Computed values

tetragonal Pd4Co4Mn (space group I4/mmm), at the lattice parameters of MnCo4Ni4 by DFT-PBEsol => DOS near EF (about ±0.2 eV) 1.189 states/eV per atom, spin polarization ratio near the Fermi energy -24.14 %, arithmetic mean of the Voigt and Reuss shear moduli 139.2 GPa, polycrystalline Young's modulus (Hill) 375.3 GPa, elastic stiffness constant C11 671.2 GPa, elastic stiffness constant C12 185.9 GPa
triclinic C16H4Cl4N4 (space group P-1), under 1 GPa by rVV10 (remark: doubtful) => hole effective mass (harmonic mean over directions) 1.332 m_0
tetragonal Al8Ru2Ni3Rh3 (space group P4/mmm), (001) biaxial strain, ε∥ = +1%, ε⊥ = 0 by HISS => computed E_gap 0.0 eV
triclinic C8H6O4S2W (space group P-1) by rVV10 => atomic volume 13 Å3/atom [observed: volume = 13.60 Å³/atom (100 K, diffraction)]
rhombohedral Pb4Si3 (space group R3m), at the lattice parameters of Sn4Si3 by DFT (LDA) => DOS near EF (about ±0.4 eV) 0.224 states/eV per atom
cubic In2Sr6O (space group Fm-3m) by HSE12s (remark: without LO-TO splitting) => highest-frequency Γ mode without LO–TO splitting 258 1/cm
CB4Cl6O (space group R3m), +3% shear strain between [0001] and [11-20] by rMS-RPBEl => computed E_gap 4.5 eV
orthorhombic C5H3I2N (space group Fmm2), under 3 GPa by rVV10 => me* 0.75 m_0
monoclinic Cu3PbO4 (space group Pc) by DFT-PBEsol => magnetic moment 0.1 μB/atom
orthorhombic Hg2MgS2Se (space group Cmc21) by DFT-HSE06 => computed minimum direct energy gap 1.531 eV
Ta3Nb4 (space group R3m) by DFT-r2SCAN => density 12.03 g/cm³, average distance from each atom to its closest neighbor 2.836 Å, lattice parameter along the a axis 4.678 Å, c-axis length 19.98 Å, mean first-shell distance ⟨R⟩ for the Nb site 2.931 Å
wurtzite zinc sulfide, starting from the wurtzite structure by DFT-r2SCAN => density 4.130 g/cm³, average distance from each atom to its closest neighbor 2.334 Å, lattice parameter along the a axis 3.806 Å, c-axis length 6.246 Å, minimum Zn–neighbor distance d_min 2.334 Å [observed: density = 4.089 g/cm³ (wurtzite 2H, X-ray density), a = 3.82, c = 6.26 Å (wurtzite, 300 K)]
tetragonal SnPb3Se2Te2 (space group P4/mmm), +1.5% [110] uniaxial strain, lateral dimensions fixed by DFT-r2SCAN => average distance from each atom to its closest neighbor 3.143 Å, distance from tellurium to the closest atom in its first coordination shell 3.156 Å, distance from Te to its farthest first-shell neighbor 3.203 Å
monoclinic C18H10Cl2N2O4 (space group P21/c), under 3 GPa by r2SCAN+D3(BJ) => distance from C to its farthest first-shell neighbor 1.524 Å, relative change in volume ΔV/V0 -11.22 %
trigonal Pt3TiS3Se5 (space group P3m1) by PBEsol+DMFT => maximum PM-phase persistent d-shell moment 0.038 Bohr magnetons, max. instantaneous d moment 1.456 Bohr magnetons
tetragonal ReTi8 (space group I4/mmm) by PET-OMat-S (machine-learned potential) (remark: without LO-TO splitting) => highest-frequency Γ mode without LO–TO splitting 269 1/cm
tetragonal Ru8Mo (space group I4/mmm) by MACE-MPA-0 (machine-learned potential) => atomic volume 14 Å3/atom
tetragonal AuLiRb2H6 (space group I4/mmm), +1% [100] uniaxial strain by DFT-HSE06 => computed minimum direct energy gap 3.844 eV
triclinic BiAl4As2 (space group P1) by PET-OMat-S (machine-learned potential) => minimum optical phonon frequency ω_min at the Γ point (imaginary modes negative) 29.84 1/cm
trigonal Al2CrTa3C2 (space group P3m1), +2% (0001) biaxial strain by SOGGA => DOS near EF (about ±0.2 eV) 0.439 states/eV per atom, strain-induced change in total energy 11.98 meV/atom, average in-plane normal stress (+ tensile, − compressive) 6.758 GPa
monoclinic Ni4PtCo (space group Pm) by EAM (force field) => minimum optical phonon frequency ω_min at the Γ point (imaginary modes negative) 88.40 1/cm
tetragonal GaInCu2S4 (space group I-42m), under 6 GPa by DFT-PBEsol => hole effective mass (harmonic mean over directions) 0.272 m_0
rhombohedral AgPt (space group R-3m), (0001) biaxial strain, ε∥ = +1%, ε⊥ = 0 by DFT-PBEsol => DOS near EF (about ±0.2 eV) 0.759 states/eV per atom, Fermi velocity averaged over the Fermi surface 4.780 10⁵ m/s, strain-induced change in total energy 4.398 meV/atom, average in-plane normal stress (+ tensile, − compressive) 4.362 GPa
orthorhombic Sr5Se2S2Te (space group Immm) by PET-OMat-S (machine-learned potential) => bulk modulus B0 40 GPa